With HSEsol, we obtain for defect chalcopyrite CdIn2Te4 (I-4, #82) a V/N of 34.6 Å^3/atom. In experiments on CdIn2Te4 (I-4), the volume is 34.10 Å³/atom (diffraction).
Calculations on SrCa2WN4 (Pbca) with HSE06 yield a V/N of 16.7 Å^3/atom. As measured, SrCa2WN4 (Pbca) has a volume of 16.82 Å³/atom (diffraction).
Calculations on trigonal PbZr2O6 (P-31m, #162) with B3LYP yield a V/N of 13.3 Å^3/atom.
Calculations on WAlB MAB phase with r²SCAN yield a V/N of 11.5 Å^3/atom.